Compound  Symmetry  Theory  V/N [A^3/atom]  observed
CsNbN2  Fd-3m  r2SCAN meta-GGA  22  -
K2CuTaSe4  Fddd  HSE06 hybrid DFT  30  volume 28.92 Å³/atom (293 K, diffraction)